formula & symmetry & case & functional & remark & calculated electronic band gap [eV] & observed \\
\hline
Ag4TiTe4 & I-42m & -1.5% biaxial strain in the (110) plane & BLYP & - & 0.9 & - \\
MgZnO2 & P4/mmm & - & r2SCAN0 & - & 4.7 & Mg0.5Zn0.5O (alloy): band gap = 4.5 eV (film, metastable solid solution) \\
TiNiGe & Pnma & -1.5% biaxial strain in the (001) plane & rev-vdW-DF2 & - & 0.0 & - \\
Cu2Ni3Sn2 & R-3m & on the lattice of Au2Ni3Sn2 & HISS+SOC & - & 0.0 & - \\
montroydite (mercuric oxide) & - & +3.38% shear strain between [100] and [001] & HSE12 & - & 3.0 & unstrained HgO (Pnma): band gap = 1.9 eV (powder) \\
B1 lithium fluoride & - & +0.8% biaxial strain in the (110) plane & v2-sregTM & - & 9.2 & unstrained LiF (Fm-3m): band gap = 13.7 eV (single crystal, direct) \\
MoWO6 & P4/n & - & AM05 & - & 0.7 & - \\
Zr3Mo3N4 & R32 & - & DFT (r2SCAN) & - & 0.0 & - \\
CsRbH2Br4 & I422 & - & GW (G0W0@r2SCAN) & - & 7.0 & - \\
MnAl & Pm-3m & +0.8% biaxial strain in the (110) plane & hybrid DFT (HSE06) & - & 0.0 & - \\
La2OSe2 & Ibam & - & r2SCAN+D3(BJ)-ATM & - & 1.1 & - \\
Nb3CoAl3Si2 & P-62m & - & HSE12 & - & 0.0 & - \\
NbPt & Amm2 & - & DFT (LDA) & - & 0.0 & NbPt (phase not stated): band gap = 0 eV (a metal, no gap) \\
Sc2O3 (scandium oxide) & C2/m & on the lattice of Ga2O3 & DD-RSH-CAM & doubtful: a control may not isolate what it is meant to, or may not be quite as described & 6.2 & unstrained Sc2O3 (cubic, Ia-3): band gap = 6.0 eV \\
TiAgAl3 & P3m1 & on the lattice of TiCuAl3 & hybrid DFT (HSE06) & - & 0.0 & - \\
Cu2CdSiSTe2Se & Cm & - & evGW0@r2SCAN & - & 1.0 & - \\
half-Heusler MgCuSb & - & - & hybrid DFT (HSE06) & - & 0.0 & - \\
AlIn3NP3 & Cm & +2.4% shear strain between [100] and [010] & hybrid DFT (HSE06) & - & 0.5 & - \\
SiC (silicon carbide) & Imm2 & - & MGGAC & - & 0.7 & SiC (4H, P63mc): band gap = 3.26 eV (indirect) \\
SnWSSe3 & P3m1 & - & SCAN & - & 0.0 & - \\
Heusler Co2MnSn & - & - & PBEsol+DMFT & - & 0.0 & - \\
SrTiO3 (strontium titanate) & R-3 & +1.5% biaxial strain in the (10-10) plane & hybrid DFT (HSE06) & - & 5.3 & unstrained SrTiO3 (Pm-3m): band gap = 3.2 eV (powder, photoelectrochemical photocurrent spectrum) \\
La2CuC & Immm & - & hybrid DFT (HSE06) & - & 0.0 & - \\
ZnGeO3 (zinc metagermanate) & R32 & - & TASK & - & 3.1 & - \\
MgCd4SSe4 & R3m & on the lattice of MgZn4SSe4 & PBEsol0 & - & 2.8 & - \\
Cu3GaS4 & I-42m & - & DFT (LDA) & - & 0.0 & - \\
LaAlSe2 & P21/m & - & DFT (LDA) & - & 0.7 & - \\
SnPtS3Se & C2/m & - & hybrid DFT (HSE06) & - & 1.6 & - \\
RbAg2RhF6 & R-3 & +1.6% biaxial strain in the (11-20) plane & r2SCANh & - & 3.2 & - \\
ZrTa3Si4Te4 & I4mm & +2.4% biaxial strain in the (001) plane & HSE06+D3(BJ) & - & 0.0 & - \\
MoNb2TaC4 & Pmm2 & - & hybrid DFT (HSE06) & - & 0.0 & - \\
SbB3N4 & P-4m2 & - & hybrid DFT (HSE06) & - & 0.0 & - \\